DFT results

| crystal | space group | system | theory | result | lab value |
|---|---|---|---|---|---|
| As3Au2Li7 | P3m1 | no spin | r2SCAN | average volume per atom 15.0 A^3/atom | - |
| Li2MgS4Sn | Pna21 | - | r2SCAN | density 2.65 g/cm³; cohesive energy (E_coh) 3.72 eV atom⁻¹ | - |
| perovskite F3KNi | - | start: HSE06 | DFT (HSE06) | HSE06 starting-point band gap for G0W0 6.22 eV | - |
| ClLuO | R-3m | - | r2SCAN+D4 | formation energy -3.44 eV atom⁻¹ | formation enthalpy -976.9 kJ/mol (powder, average of published experimental values) |
| CaBiO3 | R3 | - | r2SCANh | average volume per atom 14.8 A^3/atom | - |
| BrCs2N3 | I4/mmm | - | r2SCAN+rVV10 | formation energy -0.85 eV atom⁻¹ | - |
| CeLaNi2P2 | P-3m1 | - | r2SCAN | highest magnetic moment on any atom 0.69 μ_B; magnetization 0.10 T; abs(P(EF)) 41 %; energy change from FM to the most stable non-FM ordering 1 meV per magnetic atom | - |
| AgF3Mn | Pm-3m | - | r2SCAN+U | formation energy -2.17 eV atom⁻¹ | - |
| AlLi5O4 | P2221 | - | r2SCAN | density 2.35 g/cm³; E_compound − E_competing phases 69 meV atom⁻¹; cohesive energy (E_coh) 4.61 eV atom⁻¹ | AlLi5O4 (phase not stated): density 2.22 g/cm³ |
| Ba2ThO4 | I4/mmm | - | HSE06 | magnetic moment 0.00 μB/atom | - |
| La4Sb5Zr | I4/m | - | r2SCAN | bulk modulus B 62 GPa | - |
| Co15Cu2Th2 | R-3m | - | PBE | average volume per atom 13.1 A^3/atom | - |
| I2O4Sr3Te | Amm2 | - | r2SCANh | average volume per atom 23.2 A^3/atom | - |
| PbF2 | P-62c | - | PBE | calculated electronic band gap 4.04 eV | PbF2 (Fm-3m): band gap 5.84 eV (298 K, reflectance) |
| ζ-O5V2 | - | - | r2SCAN+U | density 3.46 g/cm³; E_compound − E_competing phases 30 meV atom⁻¹ | O5V2 (orthorhombic, Pmmn): density 3.35 g/cm³ (theoretical density) |
| Rb3Ni6S8 | Amm2 | - | r2SCAN+rVV10 | density 3.74 g/cm³; E_compound − E_competing phases 39 meV atom⁻¹; cohesive energy (E_coh) 4.09 eV atom⁻¹; DOS at EF 0.53 per eV per atom | - |
| CaTiSiO5 | C2/c | - | r2SCAN | density 3.54 g/cm³; E_compound − E_competing phases -28 meV atom⁻¹; cohesive energy (E_coh) 6.53 eV atom⁻¹ | density 3.5 g/cm³ (titanite) |
| μ-Co6Ta7 | - | - | r2SCAN | formation energy -0.15 eV atom⁻¹ | - |
| FrScS2 | C2/c | - | r2SCAN | calculated min. direct gap 2.91 eV | - |
| elpasolite Cs2NaLuBr6 | Fm-3m | - | HSE06 | calculated electronic band gap 5.54 eV | - |
| AuF3Lu2O2 | C2/m | - | HSE06 | calculated min. direct gap 5.03 eV; density 8.98 g/cm³ | - |
| B2F2O3Pb | C2/m | - | r2SCAN+rVV10 | magnetic moment 0.00 μB/atom | - |
| Ca2FeMoO6 | P21/c | - | r2SCAN+U | band-edge d-orbital character (lesser of donor at the valence edge and acceptor at the conduction edge) 58 % | - |
| LiO6Os2Rb | P63/mmc | - | r2SCAN with spin-orbit coupling, self-consistent | magnetic anisotropy energy density K calculated self-consistently with r²SCAN -11.72 MJ/m³; magnetocrystalline anisotropy energy (MAE) per magnetic atom from self-consistent r²SCAN calculations -4.875 meV | - |
| BiBrO2Pb | P4/mmm | gap: HSE06, wavelength: 589, thickness: 500 | r2SCAN+rVV10 with independent particles and HSE06's gap | IPA optical dielectric constant 5.71 | - |
| Ba2MoO6Pa | Fm-3m | - | r2SCAN+U | magnetic moment 0.00 μB/atom | - |
| LiLuO2 | P2/m | - | PBE0 | calculated electronic band gap 6.39 eV | - |
| FNSr2 | Fd-3m | - | r2SCAN | density 4.59 g/cm³; E_compound − E_competing phases -55 meV atom⁻¹; cohesive energy (E_coh) 4.38 eV atom⁻¹ | - |
| Cl2Cu | C2/c | - | r2SCAN+rVV10 | density 3.66 g/cm³; cohesive energy (E_coh) 3.02 eV atom⁻¹ | Cl2Cu (C2/m): cohesive energy 2.85 eV per atom (heats of formation); Cl2Cu (monoclinic, C2/m): density 3.4 g/cm³ (298 K) |
| rhombohedral FeLaO3 | - | element: Fe | PBEsol+U+V (U and V by linear response) | largest magnetic moment on any atom calculated with PBEsol+U+V 3.87 μ_B | - |
| CoFeMnP | F-43m | - | r2SCAN | magnetic moment 1.25 μB/atom | - |
| Cu3TaTe4 | P-43m | - | PBE | average volume per atom 27.2 A^3/atom | - |